Formula & Space group & System & experiment & Method & Remark & Result \\
\hline
hexagonal SiC & #173 & - & SiC (α, P63mc): band gap 3.03 eV (0 K) & r²SCAN & - & computed band gap 2.8 eV \\
orthorhombic AlCu$_{2}$Ca & #33 & - & - & GGA-PBEsol & - & computed band gap 0.0 eV \\
orthorhombic TeSeO$_{4}$ & #55 & - & - & QSGW with the vertex & - & band gap by QSGW with the vertex 5.87 eV; least direct gap by QSGW with the vertex 5.87 eV \\
Nb8CuCd & P4mm & - & - & r²SCAN & - & density 8.63 g/cm³; energy above competing phases 55 meV/atom; cohesive energy 5.59 eV/atom; states at Fermi level 0.88 per eV per atom \\
1T-MoS2 & P-3m1 & (0001) surface & MoS2 (phase not stated): work function 4.85 eV (effective work function of 2D material layer, surface not stated clean, KPFM) & r²SCAN+rVV10 & - & work function 5.3 eV \\
Cs$_{6}$ZnTl$_{6}$Ge$_{6}$ & R$\bar{3}$m, No. 166 & (0001) face & - & r²SCAN & - & ionization potential 2.6 eV \\
tetragonal YLiF$_{4}$ & #125 & temperature: 300 & YLiF4 (I41/a): thermal conductivity 5.3 W/(m K) (in the basal plane, 300 K), thermal conductivity 7.2 W/(m K) (along c, 300 K) & Boltzmann equation in PET-MAD, on a structure that the potential relaxed and DFT didn't & - & share of the lattice thermal conductivity that is tunnelling between modes at 300 K by the Boltzmann equation in a learned potential 7.00 %; share of the heat-carrying phonons' scattering that is by four-phonon collisions at 300 K by the Boltzmann equation in a learned potential 6.0 %; free path beyond which half of the heat is carried at 300 K by the Boltzmann equation in a learned potential 17.4 nm; lattice thermal conductivity along a at 300 K by the Boltzmann equation in a learned potential 9.16 W/(m K); lattice thermal conductivity along b at 300 K by the Boltzmann equation in a learned potential 9.16 W/(m K); lattice thermal conductivity along c at 300 K by the Boltzmann equation in a learned potential 4.51 W/(m K) \\
Ti3Ag5Au2C2 & P-3m1 & - & - & phonons alone in r²SCAN, at 300 K & - & mean free path of electrons at 300 K in r2SCAN 18.1 nm \\
V3SiB6O12NI & I-4c2 & - & - & r²SCAN+U & - & shear modulus 91 GPa; Young's modulus 230 GPa \\
trigonal Mg$_{2}$Sb$_{3}$B$_{4}$F$_{25}$ & #143 & - & - & r²SCAN+rVV10 & - & bulk modulus 30 GPa \\
Sc3GaZr3O12 & R3 & - & - & r²SCAN & - & bulk modulus 206 GPa \\
orthorhombic Dy$_{2}$SrO$_{4}$ & #62 & - & - & HSE & without spin-orbit coupling & density-of-states mass of the electrons in HSE06 0.78 mₑ; complexity factor of the electrons in HSE06 1.1; electron mass in HSE06, in the lightest direction 0.52 mₑ; electron mass in HSE06, in the heaviest direction 1.21 mₑ; least vertical distance from the electrons' band to the next, near its edge, in HSE06 0.43 eV; assured complexity factor of the electrons in HSE06 1.1 \\